Computed values

ramsdellite TiO2 [Pnma], Au substituting for Ti, 1 in 8; AK13 (remark: doubtful); calculated largest Eg near the Fermi energy: 0.679 eV; vs observed: undoped TiO2 (phase not stated): band gap 3.0 eV (298 K)
MgAg2SnSe4 [I-42m], Pb substituting for Ag, 1 in 10; DFT (PBEsol); calculated largest Eg near the Fermi energy: 0.207 eV; calculated ε(lowest unoccupied) − ε(highest occupied): 0.000 eV
Mg₇O₈Zn [Pmmm], oxygen-site sulfur (site 1 of 4), on 1 of 16 sublattice sites; r2SCAN0; calculated largest Eg near the Fermi energy: 6.086 eV; calculated ε(lowest unoccupied) − ε(highest occupied): 6.086 eV
monoclinic yttrium niobate, oxygen-site silicon (4-fold site), on 1 of 16 sublattice sites; hybrid DFT (HSE06); calculated largest Eg near the Fermi energy: 2.515 eV; calculated ε(lowest unoccupied) − ε(highest occupied): 1.416 eV; vs observed: undoped YNbO4 (C2/c): band gap 4.4 eV (transmittance)
aluminum niobate (AlNbO₄) [F-43m], neutral vacancy on the aluminum sublattice, simulation box of 24 atoms; HLE16; calculated largest Eg near the Fermi energy: 3.997 eV; calculated ε(lowest unoccupied) − ε(highest occupied): 0.153 eV
monoclinic gallium(III) sulfide [Cc], gallium-site cadmium (site 2 of 2), on 1 of 12 sublattice sites; HISS (remark: doubtful); calculated largest Eg near the Fermi energy: 2.313 eV; total magnetization of the cell: 0.000 Bohr magnetons; maximum spin magnetic moment on a single atom: 0.237 Bohr magnetons; vs observed: undoped Ga2S3 (Cc): band gap 3.2 eV
AgMnO₂ [C2/m]; DFT (r2SCAN) (remark: not the ground state); calculated largest Eg near the Fermi energy: 0.252 eV; calculated ε(lowest unoccupied) − ε(highest occupied): 0.252 eV; vs observed: band gap 1.43 eV (powder, indirect optical transition)
Cu₂O₂Sr [I4₁/amd], strontium-site zirconium, on 1 of 6 sublattice sites; N12 (remark: doubtful); calculated largest Eg near the Fermi energy: 0.512 eV; vs observed: Cu2O2Sr (I41/amd): optical gap 3.34 eV (at an unstated temperature, by spectroscopic ellipsometry, on a polycrystal)
FrScSe₂ [P6₃/mmc], francium-site radium, on 1 of 8 sublattice sites; HISS; calculated largest Eg near the Fermi energy: 2.441 eV; calculated ε(lowest unoccupied) − ε(highest occupied): 0.000 eV
IO₂ [P2₁/c]; r2SCAN+D4; calculated largest Eg near the Fermi energy: 1.821 eV; calculated ε(lowest unoccupied) − ε(highest occupied): 1.821 eV
As₄Ga₇N₃ [R3], nitrogen-site phosphorus, on 1 of 6 sublattice sites; hybrid DFT (HSE06); calculated largest Eg near the Fermi energy: 1.036 eV; calculated ε(lowest unoccupied) − ε(highest occupied): 1.036 eV
Cl₄ORe [I4]; hybrid DFT (HSE06); calculated largest Eg near the Fermi energy: 1.739 eV; calculated ε(lowest unoccupied) − ε(highest occupied): 1.739 eV; maximum spin magnetic moment on a single atom: 0.409 Bohr magnetons
Bi₂O₁₀Se₃ [C2/c], bismuth-site phosphorus, on 1 of 4 sublattice sites; vdW-DF-cx; calculated largest Eg near the Fermi energy: 3.086 eV; calculated ε(lowest unoccupied) − ε(highest occupied): 3.086 eV
α-nickel molybdate, molybdenum-site lithium (site 1 of 2), on 1 of 4 sublattice sites; hybrid DFT (HSE06) (remark: doubtful: the cells may be in different spin or electronic states, so their differences needn't come from the stated change); calculated largest Eg near the Fermi energy: 2.246 eV; calculated ε(lowest unoccupied) − ε(highest occupied): 2.246 eV; total magnetization of the cell: 5 Bohr magnetons; vs observed: undoped NiMoO4 (monoclinic alpha-NiMoO4, C2/m): band gap 2.35 eV (powder, UV-Vis absorption)
O₄TaV [C2/m], neutral vacancy on the oxygen sublattice (site 2 of 4), simulation box of 36 atoms; HSE12s; calculated largest Eg near the Fermi energy: 1.021 eV; calculated ε(lowest unoccupied) − ε(highest occupied): 1.021 eV; total magnetization of the cell: 14 Bohr magnetons; maximum spin magnetic moment on a single atom: 2.188 Bohr magnetons
MgHgS2 [Cm], Cu substituting for Mg (site 2 of 2), 1 in 8; hybrid DFT (HSE06); calculated largest Eg near the Fermi energy: 1.001 eV; calculated ε(lowest unoccupied) − ε(highest occupied): 1.001 eV; total magnetization of the cell: 1 Bohr magnetons; maximum spin magnetic moment on a single atom: 0.546 Bohr magnetons
FrRb₃Te₂ [P-4m2], neutral vacancy on the rubidium sublattice (site 1 of 3), simulation box of 24 atoms; DD-RSH-CAM; calculated largest Eg near the Fermi energy: 2.370 eV; total magnetization of the cell: 1 Bohr magnetons; maximum spin magnetic moment on a single atom: 0.158 Bohr magnetons
Mg3Zn3S2Te4 [Cm], neutral S vacancy (next to 1 Mg and 3 Zn), 36-atom cell; SCAN+rVV10; calculated largest Eg near the Fermi energy: 1.745 eV; calculated ε(lowest unoccupied) − ε(highest occupied): 1.745 eV
CaMg5As4 [P-3m1]; DFT (r2SCAN); calculated largest Eg near the Fermi energy: 1.508 eV; calculated ε(lowest unoccupied) − ε(highest occupied): 1.508 eV
InGaP2 [R3m], neutral P-on-In antisite (site 1 of 4), 48-atom cell; r2SCAN+rVV10; calculated largest Eg near the Fermi energy: 0.288 eV; calculated ε(lowest unoccupied) − ε(highest occupied): 0.093 eV; vs observed: undoped InGaP2 (phase not stated): band gap 1.8 eV
Au₂KRbS₂ [Amm2], sulfur-site phosphorus (6-fold site), on 1 of 8 sublattice sites; DFT (r2SCAN); calculated largest Eg near the Fermi energy: 1.443 eV; calculated ε(lowest unoccupied) − ε(highest occupied): 0.653 eV
Pb₄SSe₃ [P-1], sulfur-site antimony, on 1 of 4 sublattice sites; hybrid DFT (HSE06); calculated largest Eg near the Fermi energy: 0.548 eV; calculated ε(lowest unoccupied) − ε(highest occupied): 0.000 eV
IrO₆Sc₃ [R-3], neutral vacancy on the iridium sublattice (site 1 of 2), simulation box of 40 atoms; hybrid DFT (HSE06); calculated largest Eg near the Fermi energy: 2.274 eV; calculated ε(lowest unoccupied) − ε(highest occupied): 1.344 eV; total magnetization of the cell: 1 Bohr magnetons; maximum spin magnetic moment on a single atom: 0.749 Bohr magnetons
InPS₂Se₂ [P1], indium-site tin, on 1 of 6 sublattice sites; hybrid DFT (HSE06); calculated largest Eg near the Fermi energy: 1.426 eV; calculated ε(lowest unoccupied) − ε(highest occupied): 0.000 eV